AlF3 (Cmcm): calculated and measured properties

### Volume
| source | value | notes |
|---|---|---|
| r2SCAN | 12.2 Å³/atom | calculated |
| PET-MAD-S 1.6 (machine-learned potential) | 12.2 Å³/atom | calculated |
| PBE | 12.94 Å³/atom | calculated |
| expt. | 12.36 Å³/atom | diffraction |